Simulation summary

uranium diboride (UB$_{2}$) (P6/mmm) by r2SCANh -> spin moment at the U site 1.12 μB
uranium disilicide (USi$_{2}$) (I4$_{1}$/amd) by RPBE -> spin moment at the U site 1.78 μB
L12 uranium trialuminide by vdW-DF2 -> spin moment at the U site 2.25 μB
uraninite (uranium dioxide) by r2SCAN+D4 -> spin moment at the U site 1.66 μB; vs experiment: ordered moment = 1.74 μB (fluorite, for U, 5 K)
uranium trisilicide (USi$_{3}$) (Pm$\bar{3}$m) by AM05 -> spin moment at the U site 0.00 μB
Ru2 Si2 U1 (#139) by rev-vdW-DF2 -> spin moment at the U site 1.77 μB; vs experiment: ordered moment = 0.03 μB (CeCu2Si2 type, for U)